Calculated properties

| Compound | Space group | System | Method | Result | expt. |
|---|---|---|---|---|---|
| cubic perovskite AlLaO3 | - | -0.8% biaxial strain parallel to (001) | PBEsol+D3(BJ) | volume 10.5 Å³ per atom | unstrained AlLaO3 (Pm-3m): volume = 11.11 Å³/atom (diffraction) |
| Al2PBr | R-3m | - | DFT (PBE) | electronic density of states near the Fermi level (within about 0.2 eV) 0.431 states/eV per atom | - |
| rhombohedral NbNaO3 | R3c, #161 | - | DFT (r2SCAN) | calculated density 4.560 g/cm³; mean nearest-neighbour (NN) spacing 1.986 Å; unit-cell edge length a 5.482 Å; c-axis length 13.76 Å; d_min(Nb–any atom) 1.887 Å | a = 5.481, c = 13.685 Å (12 K, neutron powder diffraction); NbNaO3 (orthorhombic, Pbcm): density = 4.55 g/cm³ |
| Mg3SeTe2 | Imm2 | +0.75% biaxial strain in the (010) plane | DFT (LDA) | strain energy 0.561 meV atom⁻¹; half-trace of the in-plane stress tensor (compression negative) 0.493 GPa | - |